r2SCAN+D4 predicts that orthorhombic MgAg2SiS4 (Pmn21) has a hole eff. mass (directional harmonic avg.) of 1.025 m_0. LDA gives wurtzite magnesium oxide (+1.8% [1-100]/[0001] shear strain) a CBM effective mass of 0.34 m_0. In experiments on YB2 (P6/mmm), a = 3.304, c = 3.846 Å (diffraction) and the density is 5.05 g/cm³ (AlB2 type, calculated from lattice parameters). PBE gives AlB2-type yttrium diboride a unit-cell parameter a of 3.296 Å, a lattice constant c of 3.854 Å, a D_calc of 5.062 g/cm³, a mean NN distance of 2.171 Å, a d_min(B–first shell) of 1.903 Å and a first-shell B bond distance (max.) of 1.903 Å. PBEsol predicts that tetragonal PZT 50/50 (P4mm) (uniaxial [110] strain of +1%) has a calculated energy band gap of 2.29 eV. PBE predicts that Pb2TiSnO6 (P4/mmm) has a formation energy per atom of -1.79 eV/atom. PET-OMat-S (machine-learned potential) predicts that rhombohedral La2Ag5Al (R-3m) has a C11 of 52.78 GPa, a C12 of 71.40 GPa, a C13 of 58.78 GPa, a C33 of 94.55 GPa and a C44 of -14.31 GPa. PBEsol predicts that TaVO5 (Pmm2) (on the lattice of TaNbO5) has a mean NN distance of 1.843 Å and an average of the 6 shortest interatomic distances from the V site of 1.974 Å. PBE+D3(BJ) predicts that Ga4Se3S (P3m1) has an average volume per atom of 23.7 Å3/atom. SevenNet-l3i5 (machine-learned potential) gives HfNbTi2O8 (Cm) a formation energy per atom of -3.01 eV/atom. PBEsol gives a 2D sheet of manganese(II) iodide (uniaxial Δa/a_0 = +2%, with a the shortest lattice vector) (remark: doubtful) a hole eff. mass (directional harmonic avg.) of 0.605 m_0. MACE-MPA-0 (machine-learned potential) predicts that RuCo3 (Pm-3m) has an average volume per atom of 11.7 Å3/atom. PBEsol gives monoclinic In2GaN3 (Cc) a D_calc of 6.754 g/cm³, a mean NN distance of 2.018 Å, a unit-cell parameter a of 5.896 Å, a unit cell dimension b of 10.26 Å, a lattice constant c of 5.873 Å and a conventional unit cell angle β of 109.1 °. TPSS gives Cu2AlGaO4 (P-3m1) a CBM effective mass of 0.53 m_0. rigid-ion Morse (force field) predicts that GdAlO3 (R-3c) (+2% uniaxial strain along [1-100]) (remark: doubtful: the cells may differ in a second way, such as a distortion that only some of them made, so their differences needn't come from the stated change) has an elastic strain energy of -0.685 meV per atom and a tension-positive uniaxial stress of 3.703 GPa. vdW-DF2 predicts that hexagonal LaRu3Pb2 (P6/mmm) has a mean density of states in a window of roughly ±0.2 eV centred on E_F of 1.122 states/eV per atom, a spin polarization near the Fermi level of -8.38 % and a highest spin magnetic moment among all atomic sites of 0.115 μB. PBE predicts that rhombohedral BAlSb2 (R3m) (+1% biaxial strain in (0001), no Poisson relaxation) has an elastic strain energy of 2.116 meV per atom and a mean in-plane stress (negative in compression) of 1.364 GPa. PBEsol predicts that hexagonal AuBSi (P63/mmc) has a unit-cell parameter a of 3.447 Å, a D_calc of 9.521 g/cm³ and a mean NN distance of 2.267 Å. Measurements on unstrained HfS2 (1T octahedral layered, P-3m1) find a band gap of 1.96 eV. LDA gives 1T-hafnium disulfide (P-3m1) (+3% biaxial strain in (0001), no Poisson relaxation) a calculated energy band gap of 0.87 eV. PBE gives Cu2NF (P-4m2) (+1.2% uniaxial strain along [110]) a unit-cell parameter a of 2.945 Å, a lattice constant c of 5.597 Å, a D_calc of 5.478 g/cm³, a mean NN distance of 1.962 Å, a d_min(N–first shell) of 1.885 Å and a first-shell N bond distance (max.) of 1.885 Å. PET-OMAD-S (machine-learned potential) predicts that trigonal TiSiC2 (P3m1) ((0001) biaxial strain, ε = +1.2%) has an elastic strain energy of 2.806 meV per atom and a mean in-plane stress (negative in compression) of 3.321 GPa. PBEsol predicts that a sheet of ZnO has an E_vac − E_VBM of 4.22 eV. PBEsol gives Sr2MnVO6 (Fm-3m) (remark: doubtful) a D_calc of 5.745 g/cm³, a mean NN distance of 2.052 Å, a unit-cell parameter a of 7.583 Å and an average of the 6 shortest interatomic distances from the Mn site of 1.895 Å. LDA gives tetragonal MgSn5O6 (P4mm) (remark: doubtful: it includes the strain energy of another functional's geometry) a formation energy per atom of -1.67 eV/atom. SCAN predicts that tetragonal BaPd2CSe (P4mm) (+2% biaxial strain in (100), no Poisson relaxation) has a mean density of states in a window of roughly ±0.2 eV centred on E_F of 0.325 states/eV per atom.